Computed values

crystal, symmetry, functional, result, experiment
ordered Mg₀.₅Zn₁.₅Pt, P6/mmm, DFT-r2SCAN, formation enthalpy -0.54 eV per atom, -
clinopyroxene LiGe₂VO₆, -, r²SCAN+U, Neel temperature 19 K; magnetic transition temperature from mean-field theory (MFT) 46 K; θCW -43 K; width of the magnon spectrum 12 meV; highest magnon speed 4.5 km/s; minimum magnon velocity v_min 2.5 km/s, "Néel temperature 24.4 K (by nuclear magnetic resonance, on a single crystal)"
SrAg₂In₃, C2/m, DFT-r2SCAN, calculated band gap 0.00 eV, -
Rh₄Zn₂InSn, P4/mmm, DFT-r2SCAN, imaginary part of the interband dielectric function at 3 eV 12; imaginary part of the interband dielectric function at 5 eV 5.2, -
Sc₆CSe₃, P2₁/c, DFT-r2SCAN, ρλ along the worst axis 42.2 ×10⁻¹⁶ Ω m², -
C₁₄H₁₅BrClN₃O₃, P1̄, DFT-HSE06, calculated min. direct gap 1.84 eV; calculated Eg^SOC 1.80 eV, -
Sr₂YCu₂CoO₇, Ima2, r²SCAN+U, effective hole mass parallel to b 0.35 m_e; effective hole mass along the crystallographic c axis 0.47 m_e, -
Li₂BaNpF₈, C2, r²SCAN+U, volume 14.1 A^3/atom, -
Ba₃Ga₂Sb₄, C2/m, r²SCAN+rVV10, C46 -1.8 GPa, -
LiCmF₄, I4₁/a, r²SCAN shifted to the HSE06 gap, direct absorption onset at α = 1 μm⁻¹ 7.56 eV; calculated energy difference ΔE (absorption onset minus band gap) 0.05 eV; direct absorption onset at α = 10 μm⁻¹ 7.81 eV; coefficient of direct absorption for 589 nm light 0.00 per μm; limiting efficiency of a 0.5-micrometre-thick solar cell based on the direct absorption spectrum 0.0 %, -
Cs₂ThUS₆, Fm3̄m, DFT-HSE06, calculated min. direct gap 1.79 eV; calculated Eg^SOC 1.31 eV; calculated lowest direct bandgap including spin-orbit interaction 1.47 eV, -
Ba3ScB9O18, P63/m, DFT-r2SCAN, pressure coefficient of the band gap dE_g/dP -4.2 meV/GPa; calculated dE_g/d ln V 0.22 eV; calculated slope of the minimum direct gap vs. ln(V/V0) 0.21 eV; hydrostatic bulk modulus 53.8 GPa, -